Calculated properties

Q: What does PBEsol give for ordered Mg₀.₅Zn₀.₅O in Pm, No. 6 (+1% (010) biaxial strain)?
A: The mean electron mass is 0.25 m_e.

Q: What does PBEsol give for ordered Ta₀.₂₅Nb₀.₇₅ in Pm3̄n, No. 223 (fixed TaMo₃ cell)?
A: The mean distance to the nearest neighbour is 2.604 Å and the mean distance from the Nb site to its 14 nearest neighbours is 2.940 Å.

Q: What does r²SCAN+D4 give for Ag2Hg2Cl3Br in Pmm2 (remark: doubtful: it includes the strain energy of another functional's geometry)?
A: The energy of formation is -0.50 eV/atom.

Q: What does r2SCAN give for ordered InP₀.₅As₀.₅ in Ima2, No. 46?
A: The hole mass (harmonic mean over directions) is 0.098 m_e and the energy relative to the R3m order is -0.628 meV/atom.

Q: What does GLLB-SC give for aluminum orthotantalate in I4₁md, No. 109 (-1.5% (001) biaxial strain)?
A: The calculated smallest direct gap is 5.044 eV.

Q: What does r2SCAN give for In4Se3S in Pm-3m (+1.5% uniaxial strain along [111])?
A: The lowest optical phonon at the zone centre (negative if imaginary) is 14.75 cm⁻¹.

Task: estimate the MACE-MPA-0 (machine-learned potential) result for indium monophosphide in P6₃mc, No. 186 (fixed InAs cell).
Answer: elastic constant C44 23.81 GPa, Poisson's ratio (Hill average) 0.232, longitudinal speed of sound in a polycrystal 4.241 km/s, transverse speed of sound in a polycrystal 2.506 km/s and elastic Debye temperature 266.8 K
Experimentally, unstrained InP (F-43m) has a Poisson's ratio of 0.292 (isotropic average of measured elastic constants), a longitudinal speed of sound of 5.13 km/s and a transverse speed of sound of 3.1 km/s. Experimentally, unstrained InP (zincblende, F-43m) has a Debye temperature of 420 K (273 K, calorimetric).

Q: What does LDA give for GaVC2 in P3m1 (remark: doubtful: the average over energy may be far from the value at the Fermi level itself, and can even change the other way)?
A: The density of states within about 0.4 eV of the Fermi level is 0.367 states/eV per atom.

Task: estimate the PBEsol result for V₃CrO₈ in Cmmm, No. 65 (+1% (001) biaxial strain).
Answer: longest distance from Cr to its first shell of neighbours 1.934 Å and strain normal to the (001) plane -0.781 %

Q: What does PBE give for ordered CsSn₂Cl₂.₅Br₂.₅ in Cm, No. 8 (+2.4% uniaxial strain parallel to [100])?
A: The energy relative to the unstrained cell is 0.382 meV/atom and the uniaxial stress, positive in tension is 0.249 GPa.

Task: estimate the revPBE result for LaAlTa₂O₈ in C2, No. 5.
Answer: calculated smallest direct gap 3.662 eV

Q: What does PBE give for Cs₂BaZrS₄ in P3̄m1, No. 164 (pressure: 0.5 GPa)?
A: The lattice constant a is 4.096 Å, the lattice constant c is 16.96 Å, the density is 4.197 g/cm³, the mean distance to the nearest neighbour is 2.989 Å, the shortest distance from Zr to its first shell of neighbours is 2.698 Å and the longest distance from Zr to its first shell of neighbours is 2.698 Å.

Q: What does LDA give for rock-salt PbSe in Fm-3m (+1.6% uniaxial strain along [110], other dimensions held) (remark: without LO-TO splitting)?
A: The top optical phonon is 31 cm-1.
In the lab, unstrained PbSe (Fm-3m) shows a zone-centre TO phonon of 44 cm⁻¹ (300 K).

Task: estimate the rVV10 result for γ-GaSe in R3m (+1.5% biaxial strain in the (0001) plane).
Answer: energy relative to the unstrained cell 3.452 meV/atom and mean in-plane stress, positive in tension 1.398 GPa

Q: What does PBEsol give for Sr₄Cl₅F₃ in P4̄3m, No. 215?
A: The energy of formation is -2.92 eV/atom.

Q: What does HSE06 give for GaInO₃ in P6₃/mmc, No. 194 (fixed ScInO₃ cell)?
A: The calculated smallest direct gap is 2.331 eV.
As measured, unstrained GaInO3 (β-Ga2O3 type, C2/m) has a band gap of 3.3 eV (approximate).